Computed values

Crystal	Space group	Case	Theory	Calculated band gap E_g [eV]	measured
tetragonal GaGeTaO6	#102	under an applied pressure of 7.5 GPa	HSE06@PBE	4.10	-
hexagonal YTe	#194	-	PBE	0.00	YTe (Fm-3m): band gap = 0 eV (a metal, no gap)
orthorhombic ordered Zr0.5Ti0.5O2	#59	-	r2SCAN	2.68	Zr0.5Ti0.5O2 (alloy, Pbcn): band gap = 3.65 eV (diffuse reflectance at room temperature)
tetragonal Na2PdH4	#139	-	HSE06@PBE	3.45	-
cubic perovskite SrFeO3	#221	alternating spin-up and spin-down (111) planes	PBE	0.00	SrFeO3 (Pm-3m): band gap = 0.0 eV (film, ellipsometry)
trigonal YInAlN3	#156	-	PBE	1.58	-
hexagonal Pd2PtNiGe2	#187	-	revPBE	0.00	-
orthorhombic ordered Si0.5Sn0.5	#69	-	HSE06	0.00	-
C15 ThRu2	-	-	LDA	0.00	band gap = 0 eV (a metal, no gap)
Ba3CdF8	Pm-3m	-	PBEsol	4.41	-
cubic Li2O	#225	-	GW (G₀W₀@LDA)	7.80	optical gap = 6.6 eV (optical absorption)
tetragonal ordered Hf0.5Zr0.5O2	#115	under an applied pressure of 8 GPa	revPBE	4.22	-